Simulation summary

We ran HISS on the (111) surface of Mn3Rh (Pm-3m) (8.2 Å film) and found that its N(E) within ~0.2 eV of EF is 0.694 states/eV per atom.
We ran r²SCAN+rVV10 on a (11-20)-oriented RuRhCoAl surface (P3m1) (6.8 Å slab) and found that its N(E) within ~0.2 eV of EF is 0.758 states/eV per atom, its spin polarization near the Fermi level is -28.18 % and its highest spin magnetic moment among all atomic sites is 2.236 μB.
When a (0001)-oriented FeRh4Si2 surface (R-3m) (13.3 Å slab) is calculated with r²SCAN, the N(E) within ~0.2 eV of EF is 0.477 states/eV per atom, the spin polarization near the Fermi level is -35.99 % and the highest spin magnetic moment among all atomic sites is 3.307 μB.
When the (010) surface of LaScC (Pmmn) (4.6 Å film) is calculated with r²SCAN, the N(E) within ~0.2 eV of EF is 1.026 states/eV per atom.
We ran LDA on a 2D sheet of Ta2MoS5Se (Cm) (2L) and found that its N(E) within ~0.2 eV of EF is 0.619 states/eV per atom.
When a (10-10)-oriented Sc6FeSe2 surface (P-62m) (6.3 Å slab) is calculated with PBEsol, the N(E) within ~0.2 eV of EF is 1.209 states/eV per atom.
We ran r²SCAN on the (100) surface of MoCoNi2Si5 (I-4m2) (7.5 Å film) and found that its N(E) within ~0.2 eV of EF is 0.472 states/eV per atom.
We ran r²SCAN on the (11-20) surface of TaVN (P3m1) (7.5 Å film) and found that its N(E) within ~0.2 eV of EF is 0.720 states/eV per atom.
When a (11-20)-oriented Ag3Al surface (P-6m2) (4.3 Å slab) is calculated with HSE06 (remark: doubtful), the N(E) within ~0.2 eV of EF is 0.462 states/eV per atom.
We ran vdW-DF-cx on the (10-10) surface of MgSc2B6 (P6/mmm) (4.7 Å film) and found that its N(E) within ~0.2 eV of EF is 0.472 states/eV per atom.
When a (110)-oriented CaScSe2 surface (P4/mmm) (11.2 Å slab) is calculated with PBEsol (remark: doubtful), the N(E) within ~0.2 eV of EF is 0.420 states/eV per atom.
We ran r²SCAN+rVV10 on a (010)-oriented Co2Pt2NiAl surface (C2/m) (7.4 Å slab) and found that its N(E) within ~0.2 eV of EF is 0.705 states/eV per atom, its spin polarization near the Fermi level is -50.74 % and its highest spin magnetic moment among all atomic sites is 2.087 μB.
We ran PBEsol on a (001)-oriented Ta2MoGe2Si4 surface (C2) (6.6 Å slab) and found that its N(E) within ~0.2 eV of EF is 0.795 states/eV per atom.
When Hf2PdGe2 (P4/mbm) is calculated with r²SCAN+SOC, the N(E) within ~0.2 eV of EF is 0.380 states/eV per atom.
We ran PBEsol on the (100) surface of CaRh2Ge2 (I4/mmm) (4.1 Å film) and found that its N(E) within ~0.2 eV of EF is 0.671 states/eV per atom.
When a (11-20)-oriented ScZrPSe surface (R3m) (9.2 Å slab) is calculated with HISS, the N(E) within ~0.2 eV of EF is 0.393 states/eV per atom.
When the (100) surface of Pd8AuIn2 (C2/m) (13.4 Å film) is calculated with HSE06, the N(E) within ~0.2 eV of EF is 0.244 states/eV per atom.
When CsF2 (I4/mmm) is calculated with vdW-DF3-opt1, the N(E) within ~0.2 eV of EF is 0.589 states/eV per atom and the Fermi velocity averaged over the Fermi surface is 3.961 10⁵ m/s.
We ran r²SCAN on a (11-20)-oriented CrWN2 surface (R3m) (8.5 Å slab) (remark: not the ground state) and found that its N(E) within ~0.2 eV of EF is 0.203 states/eV per atom and its spin polarization near the Fermi level is 58.92 %.
When Sc2SiTe (R-3m) is calculated with HSE06, the N(E) within ~0.2 eV of EF is 0.115 states/eV per atom.
We ran HISS on a (110)-oriented Nb2MoCo surface (Fm-3m) (8.8 Å slab) and found that its N(E) within ~0.2 eV of EF is 0.484 states/eV per atom, its spin polarization near the Fermi level is 32.26 % and its highest spin magnetic moment among all atomic sites is 1.903 μB.
When a (100)-oriented Np surface (P4/nmm) (4.6 Å slab) is calculated with r²SCAN, the N(E) within ~0.2 eV of EF is 3.099 states/eV per atom.
When a (11-20)-oriented YSc2S3 surface (P-3m1) (7.4 Å slab) is calculated with r²SCAN, the N(E) within ~0.2 eV of EF is 0.529 states/eV per atom.
We ran PBEsol on a (110)-oriented Ti2InGa surface (P4/mmm) (6.1 Å slab) and found that its N(E) within ~0.2 eV of EF is 1.305 states/eV per atom.
When the (001) surface of Ta2Mo3 (P4/mmm) (8.0 Å film) is calculated with r²SCAN, the N(E) within ~0.2 eV of EF is 1.463 states/eV per atom.
When a (100)-oriented HfZn8 surface (I4/mmm) (8.3 Å slab) is calculated with r²SCAN+SOC, the N(E) within ~0.2 eV of EF is 0.361 states/eV per atom.
Experiment gives U2Pd2Sn (P4/mbm) an ordered moment of 1.89 μB (for U). We ran GAM on U2Pd2Sn (P4/mbm) and found that its N(E) within ~0.2 eV of EF is 2.422 states/eV per atom, its spin polarization near the Fermi level is 71.14 % and its highest spin magnetic moment among all atomic sites is 2.628 μB.
When the (100) surface of La4Ag3Sn (I4/mmm) (5.4 Å film) is calculated with r²SCAN+SOC, the N(E) within ~0.2 eV of EF is 1.283 states/eV per atom.
When a (110) surface slab of Ir2CoGe4 (slab thickness of about 10 Å, indexed in the ordered cell, Ge atoms nearest the surface replaced with Al) is calculated with HSEsol, the N(E) within ~0.2 eV of EF is 0.381 states/eV per atom.
When a (010)-oriented Ta4Pd surface (Fmmm) (4.5 Å slab) is calculated with PBEsol, the N(E) within ~0.2 eV of EF is 1.003 states/eV per atom.
We ran r²SCAN+SOC on IrPt2S6 (C2/m) and found that its N(E) within ~0.2 eV of EF is 0.420 states/eV per atom.
We ran PBEsol on a (110)-oriented BaCa surface (P4/nmm) (9.9 Å slab) and found that its N(E) within ~0.2 eV of EF is 1.358 states/eV per atom.